DFT results

K2Fr4I3Cl3 [P-3m1, No. 164] by SG4 => V/N 47 Å³/atom
Pb3Sn4GeSe2Te6 [Pm, No. 6] by DFT (PBEsol) => V/N 30 Å³/atom
SrPt2CuSi2 [P-3m1] by DFT (r2SCAN) => V/N 18 Å³/atom
Ru2CoNi2Al5 intermetallic [P4mm, No. 99] by DFT (PBEsol) => V/N 12 Å³/atom
KAg3Te2 (potassium silver telluride) [C2/m, No. 12] by PET-OMat-S+D3(BJ) (machine-learned potential) => V/N 26 Å³/atom; vs observed: volume = 27.66 Å³/atom (diffraction)
AgInSe2 (silver indium selenide) [R-3m, No. 166] by PET-OMat-S (machine-learned potential) => V/N 23 Å³/atom; vs observed: AgInSe2 (I-42d): volume = 27.00 Å³/atom (diffraction)
Sn2HfS3Se3 [R3, No. 146] by HSE06+D3 => V/N 25 Å³/atom
MnGa3 intermetallic [P42/mnm, No. 136] by MACE-MPA-0 (machine-learned potential) => V/N 17 Å³/atom
In2GeSTe2 [I4mm, No. 107] by DFT (PBEsol) => V/N 26 Å³/atom
RhNi4Cu4 intermetallic [I4/mmm, No. 139] by PET-OMat-S (machine-learned potential) => V/N 12 Å³/atom
AgAu3In8 intermetallic [P422, No. 89] by SG4 => V/N 22 Å³/atom
ZnSnAsSb [I212121] by DFT (LDA) => V/N 27 Å³/atom
Pb3Mg2S3Se2 [R3m, No. 160] by DFT (PBEsol) => V/N 23 Å³/atom
Pd4Ag3 intermetallic [I4/mmm, No. 139] by DFT (r2SCAN) => V/N 16 Å³/atom
AgAuCu2In8 intermetallic [I4/mmm, No. 139] by SevenNet-l3i5 (machine-learned potential) => V/N 24 Å³/atom
TaNb intermetallic [R-3m, No. 166] by HISS => V/N 18 Å³/atom